Calculated properties

GaIn4P2As3 (Imm2) (+3% biaxial strain in the (001) plane) was studied in DFT (PBEsol) (remark: without LO-TO splitting), where its highest-frequency Γ mode without LO–TO splitting equals 303 cm^-1.
Within HISS, Pd3ZnO6 (Cmmm) is found to have a computed minimum direct band gap of 1.642 eV.
Within DSH, MoTe2 (molybdenum(IV) telluride) (P63mc) is found to have a computed minimum direct band gap of 1.451 eV. In the lab, MoTe2 (P63/mmc) shows a smallest direct gap of 1.06 eV (roughly, as the A exciton's energy, at an unstated temperature, by spectroscopic ellipsometry, on exfoliated multilayer flakes).
Sr2TiPtO6 (I4/m) was studied in r2SCAN meta-GGA, where its ΔH_f equals -2.60 eV/atom.
MgLaNi2Ge2 (P-3m1) (at the lattice parameters of MgLaNi2Si2) was studied in r2SCAN meta-GGA, where its average nearest-neighbour interatomic distance equals 2.553 angstrom and its Ge-site bond length averaged over the 4 nearest neighbours equals 2.432 angstrom.
Within DFT (PBEsol), Al3P2As (Imm2) (+0.8% biaxial strain parallel to (001)) is found to have an average volume per atom of 21.5 A^3/atom.
Within PBEsol+DMFT, NiSn (Pmmn) is found to have a maximum long-time d-shell magnetic moment in the paramagnetic phase of 0.038 μB, a max. d-shell μ_inst of 0.944 μB and an effective mass enhancement of 1.190.
K4ZnSb2 (R-3m) was studied in DFT (PBEsol), where its average volume per atom equals 41.6 A^3/atom.
Within HSE06 hybrid DFT, HfO2 (hafnium(IV) oxide) (P42/nmc) is found to have a computed minimum direct band gap of 6.495 eV. As measured, HfO2 (monoclinic, P21/c) has a smallest direct gap of 5.61 eV (powder, 300 K, diffuse reflectance).
Hf7Ir (I4/mmm) was studied in DFT (PBEsol) (remark: without LO-TO splitting), where its highest-frequency Γ mode without LO–TO splitting equals 168 cm^-1.
Within r2SCAN meta-GGA, Sc2GeC (P63/mmc) is found to have an average volume per atom of 16.7 A^3/atom.
ordered CaSe0.5Te0.5 (P4/mmm) was studied in HSE06 hybrid DFT, where its computed energy gap equals 2.60 eV.
Heusler ScPd2Sn (Fm-3m) was studied in DFT-LDA, where its electronic DOS in a window of about ±0.2 eV centered on the Fermi energy equals 0.498 states/eV per atom and its mean Fermi velocity ⟨v_F⟩ equals 4.942 10⁵ m/s.
PtPdIn (C2/m) (sheared by +1.8% between the [010] and [001] axes) was studied in r2SCAN meta-GGA, where its average nearest-neighbour interatomic distance equals 2.758 angstrom, its shortest Pd nearest-neighbour distance equals 2.733 angstrom and its maximum distance from Pd to its first-shell neighbors equals 3.056 angstrom.
Within PET-OMAD-S (machine-learned potential), MoSn2 (I4/mcm) is found to have an elastic modulus C44 of 58.15 GPa, a ν_VRH of 0.267, a polycrystalline P-wave velocity of 4.890 km s⁻¹, a polycrystalline shear wave velocity of 2.759 km s⁻¹ and a Debye temperature derived from elastic moduli of 335.1 K.
Within HSEsol, CuZnIn2 (P63/mmc) is found to have an average volume per atom of 19.4 A^3/atom.